Computed values

PbCa2F6 (space group P-3m1) | PET-MAD-S 1.6+D3(BJ) (machine-learned potential) | V/N: 14.7 A^3/atom
rock-salt cesium iodide | DFT-PBEsol | V/N: 55.8 A^3/atom [measured: CsI (Pm-3m): volume = 47.62 Å³/atom (diffraction)]
vanadium monocarbide (VC) (space group Immm) | DFT-PBE | V/N: 9.0 A^3/atom [measured: VC (Fm-3m): volume = 9.14 Å³/atom (diffraction)]
orthorhombic perovskite lanthanum scandate | SevenNet-0 (machine-learned potential) | V/N: 13.6 A^3/atom [measured: volume = 13.31 Å³/atom (diffraction)]
GeN₄Si₂ (space group P2₁/m) | GFN1-xTB (tight binding) | V/N: 11.8 A^3/atom
F₄FeLi (space group Cmmm) | PET-OMat-S (machine-learned potential) (remark: not the ground state) | V/N: 11.4 A^3/atom
Cs₃F₄K (space group Pm3̄m) | PET-MAD-S 1.6 (machine-learned potential) | V/N: 25.6 A^3/atom
In3GaAlP2As3 (space group Cm) | DFT (LDA) | V/N: 24.2 A^3/atom
Os2P2NCl (space group Pc) | DFT (LDA) | V/N: 13.6 A^3/atom
CaCd₂O₄Zn (space group P4̄2m) | MACE-MPA-0 (machine-learned potential) | V/N: 16.0 A^3/atom
natisite-type lithium titanium silicate | MACE-MPA-0 (machine-learned potential) | V/N: 10.5 A^3/atom
Cd₂HfSb₄SrZn₂ (space group P2/m) | DFT-PBEsol | V/N: 24.7 A^3/atom
half-Heusler PtSbSc (space group F4̄3m) | DFT-r2SCAN | V/N: 21.4 A^3/atom
zinc(II) sulfide (ZnS) (space group P4₂/mnm) | DFT-r2SCAN | V/N: 20.5 A^3/atom [measured: ZnS (10-layer polytype, P63mc): volume = 19.76 Å³/atom (diffraction)]
chalcopyrite AIS (space group I4̄2d) | DFT-r2SCAN | V/N: 24.6 A^3/atom [measured: volume = 24.16 Å³/atom (diffraction)]
AlInN₂ (space group P4̄m2) | DFT-PBEsol | V/N: 12.8 A^3/atom
AlInO₃ (space group R3c) | PBE+D3 | V/N: 10.4 A^3/atom
Cu2InGaO4 (space group P-3m1) | DFT-PBEsol | V/N: 12.2 A^3/atom
rock-salt zirconium mononitride | revPBE | V/N: 12.3 A^3/atom [measured: volume = 11.99 Å³/atom (diffraction)]
tantalum metal (Ta) (space group Im3̄m) | DFT-r2SCAN | V/N: 18.1 A^3/atom [measured: volume = 18.06 Å³/atom (diffraction)]
Al₂GaInO₆ (space group Cm) | DFT-PBE | V/N: 10.9 A^3/atom
N₅Sc₄Y (space group I4/m) | DFT-PBE | V/N: 12.2 A^3/atom
Mg10AlIn3 (space group Cm) | PET-MAD-S 1.6 (machine-learned potential) | V/N: 22.4 A^3/atom
bismuth-I | DFT (LDA) | V/N: 33.6 A^3/atom [measured: volume = 35.38 Å³/atom (diffraction)]
2H-WSSe (space group P63mc) | vdW-DF-cx | V/N: 19.1 A^3/atom
rutile-type vanadium(II) fluoride | CHGNet 0.3.0 (machine-learned potential) | V/N: 13.2 A^3/atom [measured: volume = 12.44 Å³/atom (diffraction)]
Cd₂Hg₂SSe₃ (space group Pm) | DFT-PBE | V/N: 29.2 A^3/atom
Ag₃AuIn₂ (space group Pm) | DFT-r2SCAN | V/N: 18.9 A^3/atom
In2GaTe2Se (space group P3m1) | DFT-PBEsol | V/N: 26.1 A^3/atom
wurtzite GeSi (space group P6₃mc) | PET-OMAD-S (machine-learned potential) | V/N: 21.2 A^3/atom
BaCa3Zn2N4 (space group Amm2) | MACE-MPA-0 (machine-learned potential) | V/N: 18.3 A^3/atom
Al₂AsP (space group P1) | DFT-PBE | V/N: 22.1 A^3/atom